First-principles data

r²SCAN predicts that PbFe4SbO8 [P1, triclinic] has an average volume per atom of 13 Å^3/atom.

GGA-PBEsol gives PrMg5Pt3 [Amm2] a ΔH_f of -0.7 eV atom⁻¹.

evGW0 from PBE gives marcasite-type FeP2 a minimum direct band gap (evGW0) of 0.81 eV.

r²SCAN gives PdHg [Cmcm, orthorhombic] an average volume per atom of 18 Å^3/atom. When PdHg (P4/mmm) is measured, the volume is 16.91 Å³/atom (diffraction).

r²SCAN gives LaCuZnAs2 [P3m1] an average volume per atom of 21 Å^3/atom.

r²SCAN predicts that CaO2 [I4/mmm] has a computed lowest direct bandgap of 3.70 eV.

GGA-PBE gives wurtz-stannite Li2CdSnS4 a net spin moment of 0.0 Bohr magnetons per atom.

r²SCAN+rVV10 gives NbI2Cl2 [Immm, orthorhombic] a volumetric mass density of 4.60 g/cc, a decomposition energy (negative if stable) of -21 meV atom⁻¹ and an atomization energy per atom of 3.58 eV atom⁻¹.

r²SCAN gives NaLuHf2O4F4 [I-42m] a r2SCAN high-frequency relative permittivity of 3.35.

r²SCAN0 gives hexagonal KLiSO4 a computed bandgap energy of 8.4 eV.

r²SCAN predicts that LaPt3P [P4/nmm] has a bulk modulus of 163 GPa.

r²SCAN+U+rVV10 gives CdCrF5 [Immm, orthorhombic] a largest atom-resolved magnetic moment of 2.38 μB, a spontaneous magnetization of 0.00 T and an energetic preference for ferromagnetism over the lowest-lying alternative ordering of -18 meV per magnetic atom.

r²SCAN gives HfMn6Ge6 [Immm, orthorhombic] a ΔH_f of -0.2 eV atom⁻¹.

rev-vdW-DF2 predicts that PbBiO2F [P3m1] has a ΔH_f of -1.6 eV atom⁻¹.

r²SCAN gives Ba2Fe2O5 [Pbam, orthorhombic] a net spin moment of 0.0 Bohr magnetons per atom.

r²SCAN+rVV10 predicts that Cs3Ag3Bi2 [Cmcm] has a net spin moment of 0.0 Bohr magnetons per atom.

HSEsol gives PbHgIn2Se4 [I222, orthorhombic] a computed bandgap energy of 0.0 eV.

a learned potential, harmonic, on a structure that the potential relaxed and DFT didn't gives Nb9O18I10 [C2/m, monoclinic] a minimum optical mode frequency at Γ from a machine-learning force field (MLFF, imaginary modes negative) of 16 cm^-1, a highest Γ-point phonon frequency without LO-TO splitting (machine-learning potential) of 808 cm^-1, a lowest phonon frequency at cell-doubling wavevectors from a machine-learning potential (negative if imaginary) of -2 cm^-1 and a maximum phonon frequency (machine-learning potential) of 971 cm^-1.

r²SCAN gives AgCdF5 [C2/c, monoclinic] a computed bandgap energy of 0.4 eV.

r²SCAN+U gives Na3CuFe2O6 [C2/m, monoclinic] (remark: the magnetic order is undecided) a largest atom-resolved magnetic moment of 3.86 μB, a spontaneous magnetization of 0.00 T, a Fermi-level spin polarization magnitude of 0.0 % and an energetic preference for ferromagnetism over the lowest-lying alternative ordering of -1 meV per magnetic atom.

r²SCAN+rVV10 gives TlVMo3S8 [R-3m] a G-modulus of 26 GPa and a Young's modulus of 66 GPa.

r²SCAN+rVV10 predicts that TlPO3 [Pnma, orthorhombic] has a G-modulus of 15 GPa and a Young's modulus of 38 GPa.

r²SCAN+rVV10 gives NiFe2S6 [Pnnm, orthorhombic] a computed lowest direct bandgap of 0.73 eV.

r²SCAN predicts that Ba3Pd8Ge8 [C2, monoclinic] (without spin polarization) has an average volume per atom of 20 Å^3/atom.